In1 Se1 Y2 (Cmcm, No. 63) / HSE06 / computed band-gap energy 0.00 eV
Ga2 O6 Sr3 (R-3m, No. 166) / HSE06 / computed band-gap energy 4.40 eV
ZnSc$_2$S$_4$ thiospinel / r²SCANh / computed band-gap energy 1.56 eV; vs measured: optical gap 2.1 eV (spinel, optical absorption)
Pt2 Sn1 U2 (P4$_2$/mnm, No. 136) / r²SCAN / computed band-gap energy 0.00 eV; vs measured: band gap 0 eV (a metal, no gap)
Ga2 In1 Te3 (C2/m, No. 12) / HSE06 / computed band-gap energy 1.62 eV
Al24 B7 N32 Ni1 (P1, No. 1) / HSE06 / computed band-gap energy 1.40 eV
Ag1 Cd1 In1 S3 (I-42d, No. 122) / HSE06 / computed band-gap energy 1.61 eV
β-BeO / HSE06 / computed band-gap energy 9.09 eV; vs measured: BeO (P63mc): band gap 10.4 eV
Bi1 La1 O3 (R3c, No. 161), start: r²SCAN / GW (G0W0@r²SCAN) / computed band-gap energy 4.78 eV
Cu3PO4 (C2/m), no spin / r²SCANh / computed band-gap energy 1.46 eV
O5 Sc2 Sr2 (C2/m, No. 12) / r²SCAN / computed band-gap energy 4.14 eV
stibnite Sb$_2$S$_3$ / an optimally tuned hybrid with spin-orbit coupling / computed band-gap energy 1.79 eV; vs measured: band gap 1.7 eV (orthorhombic, 300 K)
As2 Ba2 O1 Sr2 (I4/mmm, No. 139) / TASK / computed band-gap energy 1.75 eV
Al24 O48 Ti1 Y7 (C2, No. 5) / HSE06 / computed band-gap energy 3.53 eV
antiperovskite Ca$_3$GeN / HSE06 / computed band-gap energy 0.00 eV
In2 Mg3 Se6 (R-3m, No. 166) / G0W0 with spin-orbit coupling / computed band-gap energy 1.95 eV